Simulation summary

* Al2SeS, two-dimensional (2D) nanosheet: DFT (r2SCAN) ionization potential (IP) 6.20 eV
* CsCl-type GdAg in Pm-3m, #221: r²SCAN+rVV10 volume per atom 23.9 Å³ per atom [experiment: volume 24.11 Å³/atom (diffraction)]
* Hf3PtS8 in P2/m, #10: SevenNet-l3i5+D3(BJ) (machine-learned potential) ΔH_f -1.35 eV/atom
* WNbC in R3m: PET-MAD-S 1.6 (machine-learned potential) elastic stiffness c44 50.30 GPa, Poisson's ratio from the Hill-averaged bulk and shear moduli 0.357, polycrystalline longitudinal elastic wave velocity v_l 5.499 km/s, v_t (polycrystal) 2.591 km/s, Debye temperature from elastic constants 367.5 K
* YAlS3 in Imma, #74: SevenNet-0 (machine-learned potential) volume per atom 20.3 Å³ per atom
* NaLiNbO2 in P3m1: DFT (PBE) ΔH_f -1.69 eV/atom
* Mn2PCl in R-3m, #166: DFT (r2SCAN) magnetization M 0.00 Bohr magnetons per atom
* CdI2-type HfS2, +2.4% biaxial (0001) strain at constant perpendicular cell length: PBE+D3(BJ) calculated band gap 1.04 eV [experiment: unstrained HfS2 (P-3m1): band gap 1.7 eV]
* ZrTaN2 in P-6m2, #187: SevenNet-0 (machine-learned potential) ΔH_f -1.24 eV/atom
* IrPt3Si4 in Pm, #6: DFT (PBEsol) cell length a 5.476 Å, length of lattice vector b 3.586 Å, c 5.949 Å, density 12.64 g/cm³, mean nearest-neighbour distance 2.407 Å, cell angle beta (conventional cell) 90.33 °
* YTaO4 in P-4m2, #115: PBE0@PBE calculated minimum vertical band gap 5.411 eV [experiment: YTaO4 (C2/c): band gap 5.0 eV (transmittance)]
* TiMoSi in P-62m, #189: SevenNet-0 (machine-learned potential) (remark: without LO-TO splitting) ω_max(Γ) 396 cm-1